Q: What does r2SCAN meta-GGA give for InAl5P2As4 [P3m1] (at 2 GPa)?
A: The calculated smallest direct gap is 1.701 eV.

Task: estimate the PET-OMat-S (machine-learned potential) result for Ru2 Si4 Ta1 Ti1 [P4mm, tetragonal].
Answer: lowest optical phonon at the zone centre (negative if imaginary) 100.4 cm⁻¹

Task: estimate the r2SCAN meta-GGA result for Al1 In6 Sb7 [R3m, rhombohedral] (uniaxial strain ε = -2% along [0001]).
Answer: energy relative to the unstrained cell 3.349 meV/atom and uniaxial stress, positive in tension -1.533 GPa

Task: estimate the HSE06 hybrid DFT result for SrPb5Te6 [C2/m].
Answer: volume 35.2 Å³/atom

Task: estimate the DFT (PBEsol) result for Al1 Rh1 Zr1 [P-62m, hexagonal].
Answer: formation energy -0.86 eV/atom

Task: estimate the HSE06 hybrid DFT result for MgHf3Ir2NiIn2 [Amm2].
Answer: volume 17.9 Å³/atom

Q: What does DFT (PBEsol) give for Ce2Pt4ZnSn3 [P-4m2]?
A: The volume is 20.9 Å³/atom.

Q: What does HSE06 hybrid DFT give for Cl6 Cu1 Ni1 Rb2 [P-3m1, trigonal]?
A: The magnetic moment is 0.30 μB/atom.

Q: What does r²SCAN+SOC give for TaCr7 [I4/mmm] (at 6 GPa)?
A: The volume is 11.9 Å³/atom.

Q: What does HSE06 hybrid DFT give for W6Os7 [R-3m]?
A: The density of states within about 0.4 eV of the Fermi level is 0.639 states/eV per atom.

Q: What does GW (G0W0 from HSE06) give for Al1 Cu4 Ga3 O8 [P1, triclinic]?
A: The calculated band gap is 1.91 eV.

Task: estimate the PET-OMAD-S (machine-learned potential) result for Al4 As6 B3 P1 [Imm2, orthorhombic] (remark: without LO-TO splitting).
Answer: highest zone-center phonon 630 cm-1

Q: What does r2SCAN meta-GGA give for Ba4PtLi [C2/m]?
A: The mean distance from the Li site to its 6 nearest neighbours is 3.623 Å.

Q: What does r2SCAN meta-GGA give for MgB2GeN4 [I-42m]?
A: The calculated smallest direct gap is 3.718 eV.

Q: What does r2SCAN meta-GGA give for Ca2 Cu3 O6 Ru1 [C2/m, monoclinic]?
A: The density is 4.644 g/cm³, the mean distance to the nearest neighbour is 1.912 Å, the lattice constant a is 5.777 Å, the lattice constant b is 10.10 Å, the lattice constant c is 6.078 Å and the β of the conventional cell is 109.4 °.

Q: What does HSE06 hybrid DFT give for Fe1 Mn3 Ni3 Pd1 [P4mm, tetragonal]?
A: The magnetic moment is 2.23 μB/atom.

Q: What does HSE06 hybrid DFT give for Al3 Pt1 Ti2 [R-3m, rhombohedral]?
A: The density of states within about 0.2 eV of the Fermi level is 0.539 states/eV per atom.

Task: estimate the PET-OMAD-S (machine-learned potential) result for Ga1 Sb1 [Pa-3, cubic].
Answer: volume 26.0 Å³/atom

Q: What does SOGGA11 give for Co3Pt2 [P-3m1] (+1.5% biaxial strain in the (0001) plane, other dimensions held)?
A: The calculated band gap is 0.00 eV.

Task: estimate the r2SCAN meta-GGA result for Ca2MgO3 [Immm].
Answer: bulk modulus 127 GPa

Q: What does DFT (PBEsol) give for Ge1 Hf1 O4 [Pmmn, orthorhombic]?
A: The volume is 10.4 Å³/atom.
In the lab, Ge1 Hf1 O4 (I41/a) shows a volume of 10.34 Å³/atom (diffraction).

Task: estimate the vdW-DF2 result for Sr2Sc2O5 [P4/mmm] (-1% uniaxial strain along [100]) (remark: doubtful).
Answer: hole mass (harmonic mean over directions) 1.258 m_e

Task: estimate the MACE-MPA-0 (machine-learned potential) result for ordered Cd<sub>0.2</sub>Mg<sub>0.8</sub>O [I4/mmm, tetragonal].
Answer: formation energy -2.42 eV/atom

Task: estimate the DFT-LDA result for Br2 Ge1 I2 Rb2 [I4/mmm, tetragonal] ((001) biaxial strain, ε = +2%).
Answer: volume 36.9 Å³/atom

Q: What does BLYP give for RuP4 [C2221] (remark: doubtful)?
A: The electron effective mass is 0.43 m_e.

Task: estimate the SOGGA result for In1 Mn2 Pt1 [F-43m, cubic].
Answer: formation energy -0.09 eV/atom

Task: estimate the DFT (PBEsol) result for HfNiSi3 [Cmmm].
Answer: lowest optical phonon at the zone centre (negative if imaginary) 62.61 cm⁻¹

Task: estimate the PBEsol+D3(BJ) result for O2 Sn1 [Fm-3m, cubic] (at the lattice parameters of PbO<sub>2</sub>).
Answer: density of states within about 0.2 eV of the Fermi level 0.294 states/eV per atom and mean Fermi velocity 1.620 10⁵ m/s

Q: What does mBEEF give for Ge3 S1 Se2 Sn1 Te1 [Aem2, orthorhombic] (remark: doubtful: it includes the strain energy of another functional's geometry)?
A: The formation energy is -0.10 eV/atom.

Task: estimate the PBEsol+DMFT result for Co2 S1 [Cmcm, orthorhombic] (+1.5% shear deformation between [001] and [100]).
Answer: largest lasting moment of a d shell in the paramagnet 0.324 μB, largest instantaneous moment of a d shell 1.503 μB and mass enhancement of the quasiparticles 1.643

Task: estimate the DFT-LDA result for Ba2AgLiTe2F2 [P-4m2] (+2.25% shear strain between [001] and [100]).
Answer: calculated band gap 1.80 eV

Q: What does PET-OMat-S (machine-learned potential) give for Co1 Rh1 Si1 Ti1 [Cmmm, orthorhombic] ((001) biaxial strain, ε = +2%)?
A: The volume is 13.2 Å³/atom.